crystal  space group  system  theory  remark  result  measured
TaNbHfN3  Amm2, orthorhombic  -  r²SCAN  -  average DOS within approximately ±0.2 eV of the Fermi level 0.416 states/eV per atom  -
Ti2PtPdSi4  Pm, monoclinic  -  WC  -  average DOS within approximately ±0.2 eV of the Fermi level 0.437 states/eV per atom  -
high-temperature hexagonal caesium copper trichloride  P6_3/mmc, hexagonal  under 3 GPa  GGA-PBEsol  -  average DOS within approximately ±0.2 eV of the Fermi level 1.061 states/eV per atom; maximum spin magnetic moment on a single atom 0.000 Bohr magnetons  CsCuCl3 (hexagonal, P6122) at ambient pressure: ordered moment 0.58 μB (for Cu, 4.2 K)
TiVSe2Te2  -  two-dimensional (2D) nanosheet, in-plane εxx = εyy = -2%  DFT-LDA  -  average DOS within approximately ±0.2 eV of the Fermi level 0.757 states/eV per atom; spin polarisation near the Fermi level 21.19 %; maximum spin magnetic moment on a single atom 0.532 Bohr magnetons  -
TiNbC2  R-3m, rhombohedral  -  GGA-PBE  -  average DOS within approximately ±0.2 eV of the Fermi level 0.325 states/eV per atom; avg. Fermi velocity vF 6.031 10⁵ m/s  -
NiIn2SnO6  P-6m2, hexagonal  -  PBE+U  -  average DOS within approximately ±0.2 eV of the Fermi level 0.125 states/eV per atom  -
fcc nickel  -  -  DFT-LDA  -  average DOS within approximately ±0.2 eV of the Fermi level 1.799 states/eV per atom; avg. Fermi velocity vF 2.682 10⁵ m/s; spin polarisation near the Fermi level -79.24 %; maximum spin magnetic moment on a single atom 0.617 Bohr magnetons  ordered moment 0.62 μB (for Ni, neutron scattering)
CdSnSSe  P4/mmm, tetragonal  in the PbSnSSe lattice  MS2  -  average DOS within approximately ±0.2 eV of the Fermi level 0.169 states/eV per atom; avg. Fermi velocity vF 6.644 10⁵ m/s  -
SbBN2  P3m1  -  r²SCAN  -  average DOS within approximately ±0.2 eV of the Fermi level 0.221 states/eV per atom; avg. Fermi velocity vF 4.625 10⁵ m/s  -
BaCaMn2O6  P4/mmm  -  DFT-LDA  not the ground state; doubtful  average DOS within approximately ±0.2 eV of the Fermi level 0.358 states/eV per atom; spin polarisation near the Fermi level 72.47 %  -
PaIr3  Pm-3m  +2.4% biaxial strain in the (001) plane, other dimensions held  WC  -  average DOS within approximately ±0.2 eV of the Fermi level 0.521 states/eV per atom; avg. Fermi velocity vF 5.791 10⁵ m/s  -
Li2Mg3As2S  P4/mmm  -  GGA-PBE  -  average DOS within approximately ±0.2 eV of the Fermi level 0.188 states/eV per atom  -
TiMoCo6  P-6m2, hexagonal  biaxially strained by +2.4% in the (0001) plane, cell otherwise fixed  GGA-PBEsol  -  average DOS within approximately ±0.2 eV of the Fermi level 1.022 states/eV per atom; strain-induced change in total energy 24.00 meV atom⁻¹; average in-plane normal stress (+ tensile, − compressive) 13.51 GPa  -
copper(II) metasilicate  Pmn2_1, orthorhombic  under 1.5 GPa  r2SCAN+D4  -  average DOS within approximately ±0.2 eV of the Fermi level 0.293 states/eV per atom  -
CuGeO2  Cm, monoclinic  -  rev-vdW-DF2  -  average DOS within approximately ±0.2 eV of the Fermi level 0.429 states/eV per atom; spin polarisation near the Fermi level -51.33 %; maximum spin magnetic moment on a single atom 0.274 Bohr magnetons  -
ordered Zr0.5Hf0.5Se2  P4/mmm, tetragonal  -  GGA-PBE  doubtful  average DOS within approximately ±0.2 eV of the Fermi level 0.324 states/eV per atom  -